| crystal | space group | case | method | result | measured |
|---|---|---|---|---|---|
| tetragonal CsAuCl$_{3}$ perovskite | - | using the r2SCAN-rVV10 relaxed structure | evGW0 | calculated smallest valence-to-conduction band separation at the same k-point 1.35 eV | - |
| Cu$_{2}$NiSn | Fm$\bar{3}$m | - | HSE06 hybrid DFT | lattice parameter a 6.035 Å | a = 5.966 Å |
| LaOs4Sb12 | Im-3 | - | optB88-vdW | lattice parameter a 9.443 Å | a = 9.303 Å (filled skutterudite) |
| molybdenum(III) sulfide | P2$_{1}$/m | - | r2SCAN+D3 | enthalpy of formation -0.8 eV per atom | formation enthalpy -410.2 kJ/mol (298 K) |